Calculated properties

HSE06 hybrid DFT run on BaSr2As2S6 (Cc) finished: theoretical band gap = 2.97 eV
r2SCAN meta-GGA run on K2YPd5As2 (I4/mmm) finished: theoretical band gap = 0.00 eV
HSE06 hybrid DFT run on Cu(N2)(AsF6) (P2_12_12_1) finished: theoretical band gap = 4.49 eV
r2SCAN+rVV10 run on KV2Mo2O8(AsO4) (P2_12_12_1) finished: theoretical band gap = 0.71 eV
HSE06 hybrid DFT run on TlBa4InTa2O12 (I4_1/a) finished: theoretical band gap = 4.28 eV
HSE06 hybrid DFT run on GdAg8Hg15CdGa7S32 (P1) finished: theoretical band gap = 1.29 eV
DD-RSH-CAM with spin-orbit coupling run on HgBeTe2 (I-42d) finished: theoretical band gap = 1.81 eV
r2SCAN+rVV10 run on TaTe2 (P-62c) finished: theoretical band gap = 0.00 eV [lab value: TaTe2 (C2/m): band gap 0 eV (metallic, no gap)]
r2SCAN meta-GGA run on Dy2Hf2O7 (Fd-3m) (remark: 4f levels left out) finished: theoretical band gap = 3.64 eV
r2SCAN meta-GGA run on Cd5OS4 (I-4m2) finished: theoretical band gap = 1.17 eV
r2SCAN meta-GGA run on Nb2WC3 (P-62m) finished: theoretical band gap = 0.00 eV
r2SCAN meta-GGA run on LaAsN2 (P2_1/c) finished: theoretical band gap = 1.24 eV